Computed values

crystal & space group & case & method & remark & result & measured \\
\hline
AlBN2 & Pc & (010) surface, 11.3 Å film & r²SCAN & - & theoretical smallest valence-to-conduction band gap at the same k-point 3.785 eV & - \\
double perovskite TaYSr$_{2}$O$_{6}$ & - & - & r²SCAN & - & theoretical smallest valence-to-conduction band gap at the same k-point 4.462 eV & optical gap 4.7 eV (at room temperature, from the onset of optical absorption) \\
2H delafossite AlCuO$_{2}$(10$\bar{1}$0) & - & 9.9-Å-thick slab & PBEsol+U & - & theoretical smallest valence-to-conduction band gap at the same k-point 2.448 eV & - \\
CdI2-type CaI2 & P-3m1 & sheet, 1 layer & GW (G0W0@PBEsol) & - & theoretical smallest valence-to-conduction band gap at the same k-point 7.395 eV & - \\
TiCdNa$_{2}$O$_{4}$(100) & I$\bar{4}$, No. 82 & 5.1-Å-thick slab & PBEsol & - & theoretical smallest valence-to-conduction band gap at the same k-point 2.508 eV & - \\
WZn$_{2}$MgN$_{4}$(100) & I$\bar{4}$2m, No. 121 & 7.0-Å-thick slab & HSE06 & - & theoretical smallest valence-to-conduction band gap at the same k-point 1.003 eV & - \\
ordered MgSe$_{0.8}$Te$_{0.2}$ & I$\bar{4}$m2, No. 119 & - & WC & - & theoretical smallest valence-to-conduction band gap at the same k-point 2.076 eV & - \\
ordered In$_{0.25}$Al$_{0.75}$P$_{0.25}$As$_{0.75}$(11$\bar{2}$0) & R3m, No. 160 & 10.1-Å-thick slab & HISS & - & theoretical smallest valence-to-conduction band gap at the same k-point 2.132 eV & - \\
NaKRbSb & F$\bar{4}$3m, No. 216 & - & WC & - & theoretical smallest valence-to-conduction band gap at the same k-point 0.657 eV & - \\
Ra$_{2}$TeF$_{2}$(101) & I4/mmm, No. 139 & 8.5-Å-thick slab & LAK & - & theoretical smallest valence-to-conduction band gap at the same k-point 1.826 eV & - \\
ordered InSe$_{0.5}$S$_{0.5}$(110) & Pmn2$_{1}$, No. 31 & 11.4-Å-thick slab & PBEsol & - & theoretical smallest valence-to-conduction band gap at the same k-point 0.823 eV & - \\
In4AlP5 & I-4m2 & - & HSEsol & - & theoretical smallest valence-to-conduction band gap at the same k-point 1.699 eV; hole effective mass m$_{h}$* harmonically averaged over directions 0.221 m_e & Al0.2In0.8P (P63mc): band gap 1.8 eV (nanostructure, 300 K, broad cathodoluminescence peak assigned to the shell) \\
Cd$_{3}$O$_{2}$Cl$_{2}$(001) & P2$_{1}$/c, No. 14 & 8.9-Å-thick slab & HSE06 & - & theoretical smallest valence-to-conduction band gap at the same k-point 3.120 eV & - \\
RuAl2 & Fddd & - & SCAN & doubtful: the gap is so narrow that the bands may be crossed or inverted & theoretical smallest valence-to-conduction band gap at the same k-point 1.280 eV & - \\
SnRbCl$_{3}$(010) & Amm2, No. 38 & 15.2-Å-thick slab & rev-vdW-DF2 & doubtful: the cells may differ in a second way, such as a distortion that only some of them made, so their differences needn't come from the stated change & theoretical smallest valence-to-conduction band gap at the same k-point 2.281 eV & - \\
ordered HfS$_{0.5}$Se$_{1.5}$ & Pmn2$_{1}$, No. 31 & two-dimensional crystal, 3 layers thick & LDA & - & theoretical smallest valence-to-conduction band gap at the same k-point 0.463 eV & bulk HfS0.5Se1.5 (alloy, P-3m1): band gap 1.35 eV (300 K, optical absorption edge) \\